First-principles data

With GGA-PBEsol, we obtain for LiYbPb in P-6m2 a density of states within about 0.2 eV of the Fermi level of 5.940 states/eV per atom.

With HISS, we obtain for YZn2Ge2 (001) in Cmcm (6.0 Å thick film) a work function of 4.33 eV.

Calculations on Mo4Co3 in P6/mmm with r²SCAN yield a bulk modulus of 285 GPa.

Calculations on a neutral Al vacancy in Hf2FePdCu2Al2 in Pmm2 (32-atom cell, from the pure elements) with GGA-PBEsol yield a defect formation energy of 3.37 eV.

Calculations on K4W2OCl10 in I4/mmm with r²SCAN yield a lattice constant a of 7.044 Å and a lattice constant c of 17.82 Å. Measurements on it find a = 7.132, c = 17.648 Å (diffraction).

With HSE, we obtain for AgIBr2 (100) in C2/m (7.4 Å thick film) a surface energy of 0.02 J/m².

Calculations on K4CdBi2 (11-20) in R-3m (9.1 Å thick film) with GGA-PBEsol yield an electron affinity of 2.91 eV.

With GGA-PBEsol, we obtain for W substituting for Cr in beta-Cr2N in P-31m (1 in 18) a substitution energy of 0.68 eV.

Calculations on Ca6S5 (010) in C2/m (6.0 Å thick film) with HSE yield an ionization potential of 3.67 eV.

With r²SCAN, we obtain for Nb4VGa3 (100) in I4/mcm (10.1 Å thick film) a surface energy of 2.66 J/m².

With BEEF-vdW, we obtain for Cr_Mo in Mo2Si in I4/mcm (substitution level 1/16) a density of states within about 0.4 eV of the Fermi level of 0.795 states/eV per atom.

With r²SCAN, we obtain for ordered Hg0.6Zn0.4Te (100) in C2 (5.0 Å thick film) an ionization potential of 5.24 eV.

With HSE, we obtain for Ca2RhGeSn in C2/m a calculated band gap of 0.00 eV.

Calculations on RbSrSb in P4/nmm with DD-r2SCANH yield a calculated widest gap near the Fermi level of 2.280 eV and a calculated gap between filled and empty levels of 2.280 eV.

Calculations on a neutral P vacancy in SrBe2P2 in I4/mmm (25-atom cell, from the pure elements) with r2SCAN+rVV10 yield a defect formation energy of 3.57 eV.

Calculations on Zn2PbGeAs4 in C2 with PBEsol+D3 yield a calculated band gap of 0.00 eV.

With GGA-PBEsol, we obtain for Na2RaSnSe4 in I-42m an elastic constant C44 of 10.54 GPa, a highest zone-centre vibration of the computed cell of 228.5 cm⁻¹, a Poisson's ratio (Hill average) of 0.338, a longitudinal speed of sound in a polycrystal of 2.905 km/s, a transverse speed of sound in a polycrystal of 1.438 km/s and an elastic Debye temperature of 154.4 K.

Calculations on a (111) thin film of Cs2ThI6 (roughly 14 angstroms thick, using the ordered phase's crystallographic axes, outermost iodine atoms replaced by bromine) with HSE yield an ionization potential of 6.37 eV.

With LDA, we obtain for a (110) thin film of MnCo2Al (about 10 Å thick, with tin in place of the outermost aluminum) a net moment of 1.03 μB per atom.

Calculations on ordered W0.5Mo0.5Ge2 in Cmmm with vdW-DF3-opt2 yield a density of states within about 0.2 eV of the Fermi level of 0.265 states/eV per atom.

With PBEsol+DMFT, we obtain for Ta8HfVB12 in C2/m a largest lasting moment of a d shell in the paramagnet of 0.213 μB, a largest instantaneous moment of a d shell of 1.798 μB and a mass enhancement of the quasiparticles of 1.069.

Calculations on MoSi2C3 in P63mc with LDA yield a density of states within about 0.4 eV of the Fermi level of 0.312 states/eV per atom.

With PET-OMat-S (machine-learned potential), we obtain for Ca3Mg2Ag (110) in P4/mmm (10.5 Å thick film) a surface energy of 0.49 J/m².

Calculations on a 2D slab of In3GaTe2Se2 with PBEsol+D3(BJ) (remark: doubtful) yield an ionization potential of 5.42 eV.

With r²SCAN, we obtain for Sn_Si in dizirconium silicide in I4/mcm (substitution level 1/8) a substitution energy of 1.22 eV.

Calculations on Lu2TaNbO8 in C2 with HSE yield a mean distance from Ta to its 4 nearest neighbours of 1.900 Å and a mean distance from Nb to its 4 nearest neighbours of 1.882 Å.

With GGA-PBEsol, we obtain for Sc2SiTe in R-3m a volume of 22.2 Å³ per atom.

Calculations on I_S in NaLiH2S2 in C2 (substitution level 1/8) with GGA-PBEsol (remark: doubtful: the result may have an error that comes from the set-up or the analysis) yield a largest spin moment on one atom of 0.082 μB.

Calculations on Ca_Mg in chalcopyrite magnesium silicon diphosphide (substitution level 1/10) with DD-PBE0 yield a calculated widest gap near the Fermi level of 2.006 eV and a calculated gap between filled and empty levels of 2.006 eV. In the lab, undoped MgSiP2 (chalcopyrite, I-42d) shows a band gap of 2.34 eV (UV-vis-NIR transmittance).

With r2SCAN+rVV10, we obtain for V5Mn6Ga in C2/m (remark: doubtful) a density of states within about 0.4 eV of the Fermi level of 0.522 states/eV per atom, a spin polarisation near the Fermi level of 8.23 % and a largest spin moment on one atom of 2.866 μB.

With r2SCAN+SOC, we obtain for a neutral Pt vacancy (site 3 of 3) in La2Pt4Ga3Si in C222 (30-atom cell, from the pure elements) (remark: doubtful: it includes the strain energy of another functional's geometry) a defect formation energy of 2.89 eV.

Calculations on Si_C (6-fold site) in UCrC2 in Pnma (substitution level 1/16) with SOGGA (remark: doubtful: it includes the strain energy of another functional's geometry) yield a substitution energy of 2.06 eV.